Benchmark for Tm2S3 (P21/m)

### Volume
| source | value | notes |
|---|---|---|
| r²SCAN | 22.1 Å³/atom | calculated |
| measured | 22.46 Å³/atom | diffraction |

### Density
| source | value | notes |
|---|---|---|
| r²SCAN | 6.52 g/cm³ | calculated |
| measured | 6.27 g/cm³ | Ho2S3 type |